DFT results

hexagonal Li3Sb was studied in DFT (r2SCAN) (remark: doubtful: it includes the strain energy of another functional's geometry), where its formation energy from the elements equals -0.76 eV per atom.
Within WC, orthorhombic Al2GaP3 (100) (Imm2) (slab thickness = 3.9 Å) is found to have a VBM depth below vacuum of 5.91 eV.
An ultrathin sheet of tetragonal GeO (P4/nmm) (2-layer slab) was studied in GLLB-SC, where its average electron effective mass equals 0.52 m0.
An ultrathin sheet of CdI2-type PtSe2 (2-layer slab) was studied in DFT-PBE, where its electron affinity equals 4.60 eV.
Within DFT-PBEsol, trigonal GaIn2Te2Se (11-20) (P3m1) (slab thickness = 4.2 Å) is found to have a N(E) within ~0.2 eV of E_F of 0.299 states/eV per atom.
Within DFT (r2SCAN), orthorhombic CoFe3B2 (110) (Fmm2) (slab thickness = 3.5 Å) (remark: doubtful: it includes the strain energy of another functional's geometry) is found to have a surface energy γ of 2.61 J/m2.
Neutral tungsten on the selenium site (WSe) (next to 3 Mo) in trigonal ordered W0.5Mo0.5SSe (P3m1) (calculated in a cell of 24 atoms) was studied in HSE03, where its theoretical E_gap (HOMO-LUMO) equals 0.338 eV, its total spin moment per cell equals 2 μB and its maximum spin magnetic moment on a single atom equals 1.712 μB.
Within DFT (LDA), trigonal NiPd (10-10) (P-3m1) (slab thickness = 9.2 Å) is found to have a N(E) within ~0.2 eV of E_F of 1.705 states/eV per atom, a spin polarization near the Fermi level of -67.76 % and a maximum spin magnetic moment on a single atom of 0.781 μB.
WC-type MoN (11-20) (P-6m2) (slab thickness = 10.0 Å) was studied in DFT (LDA), where its workfunction equals 4.63 eV. As measured, MoN (phase not stated) has a work function of 5.33 eV (capacitor top electrode material).
Within DFT-PBEsol, a chlorine atom occupying a boron lattice site (Cl_B) in tetragonal V5B2Si (I4/mcm) (doped with 12.5% chlorine) is found to have a N(E) within ~0.4 eV of E_F of 0.427 states/eV per atom.
Within PBE+D3(BJ), an ultrathin sheet of rhombohedral ordered GaSe0.5S0.5 (R3m) (1L nanosheet) is found to have a cleaving energy of 0.29 J/m2.
rhombohedral AgLaO2 (11-20) (R-3m) (slab thickness = 3.8 Å) was studied in HSE06@PBE, where its theoretical smallest direct gap equals 4.187 eV.
Within DFT-PBEsol, a neutral missing nitrogen atom (VN) (next to 1 Al) in orthorhombic AlIn2N3 (Imm2) (calculated in a cell of 30 atoms) is found to have a maximum atomic displacement in the host lattice of 0.210 Å.
Within PBEsol+D3(BJ), orthorhombic ZnCd2S2Se (100) (Imm2) (slab thickness = 4.1 Å) (remark: doubtful: it includes the strain energy of another functional's geometry) is found to have a surface energy γ of 0.56 J/m2.
A neutral missing oxygen atom (VO) (6-fold site) in orthorhombic Zr2PbBaO6 (Amm2) (30 atoms per supercell, pure elements as reference) was studied in revTPSS (remark: doubtful: it includes the strain energy of another functional's geometry), where its formation energy E_f equals 6.32 eV.
Within DFT-PBEsol, pyrite-type PdF2 (001) (slab thickness = 5.3 Å) (remark: doubtful: the cells may differ in a second way, such as a distortion that only some of them made, so their differences needn't come from the stated change) is found to have a VBM depth below vacuum of 6.52 eV.
A neutral missing zirconium atom (VZr) in tetragonal ordered Hf1.5Zr0.5CN (I4/mmm) (32 atoms per supercell, pure elements as reference) was studied in PET-OMat-S (machine-learned potential), where its formation energy E_f equals 4.38 eV.
An arsenic atom occupying a germanium lattice site (AsGe) in cubic ordered Sn0.625Ge0.375 (P-43m) (sublattice concentration 1/12) was studied in DFT-PBE (remark: doubtful: it includes the strain energy of another functional's geometry), where its energy of substitution equals -0.06 eV.
Within RPBE, a titanium atom occupying an indium lattice site (TiIn) in chalcopyrite InCuSe2 (I-42d) (doped with 25% titanium) is found to have a total spin moment per cell of 0.958 μB and a maximum spin magnetic moment on a single atom of 0.853 μB.
Within vdW-DF-cx, the (111) surface of Cu2O (Pn-3m) (7.5 Å film) is found to have a theoretical smallest direct gap of 0.545 eV. In the lab, bulk Cu2O (Pn-3m) shows a band gap of 2.2 eV (0 K).
Within DFT-PBE, the (11-20) surface of alpha-Mg3Bi2 (P-3m1) (7.1 Å film) is found to have a surface energy γ of 0.46 J/m2.
Within DFT-PBE, tetragonal Ta2Si (I4/mcm) (remark: doubtful: it includes the strain energy of another functional's geometry) is found to have a formation energy from the elements of -0.55 eV per atom. In experiments on it, the formation enthalpy is -126 kJ/mol (298 K).
rutile-type SiO2 was studied in PBE0@PBE, where its theoretical width of the largest electronic gap close to E_F equals 8.268 eV and its theoretical E_gap (HOMO-LUMO) equals 8.268 eV. In experiments on SiO2 (P42/mnm), the optical gap is 8.75 eV (single crystal, 290 K, optical absorption threshold).
Within SevenNet-0 (machine-learned potential), tetragonal AgLiO (I4/mmm) is found to have a bulk elastic modulus of 50 GPa.
The (001) surface plane of manganosite (MnO) (slab thickness = 8.7 Å) was studied in SevenNet-0 (machine-learned potential) (remark: not the ground state), where its surface energy γ equals 0.54 J/m2.
Within DFT-PBEsol, face-centered cubic Ni is found to have a cell parameter a of 3.461 Å, a calculated density of 9.403 g cm⁻³, a mean NN distance of 2.447 Å and a mean nearest-neighbour (NN) distance of nickel for a coordination number of 12 of 2.447 Å. When it is measured, a = 3.524 Å (fcc) and the density is 8.9 g/cm³ (fcc, 298 K).
Within DFT (r2SCAN), orthorhombic VNb2ScB4 (Amm2) is found to have a N(E) within ~0.2 eV of E_F of 0.440 states/eV per atom.
Within DFT-PBEsol, a neutral Sb vacancy in Au5Sb (R32) (24-atom cell) is found to have a mean radial displacement of the defect's first coordination shell (positive outward) of -0.095 Å and a maximum atomic displacement in the host lattice of 0.132 Å.
The (11-20) surface of w-BN (P63mc) (10.2 Å film) was studied in DFT-PBE, where its electron affinity equals 2.68 eV. Experiment gives BN (cubic, F-43m) an electron affinity of -0.3 eV.
orthorhombic MoTa (100) (Cmmm) (slab thickness = 8.1 Å) was studied in DFT (r2SCAN) (remark: doubtful), where its density of states at the Fermi level equals 1.148 states/eV per atom.
A sheet of GeBi2Te4 (R-3m) (2 layers) was studied in vdW-DF-C09, where its VBM depth below vacuum equals 4.85 eV.
Within DFT (LDA), the (010) surface of W3Mo (Cmmm) (4.4 Å film) is found to have a N(E) within ~0.2 eV of E_F of 1.008 states/eV per atom.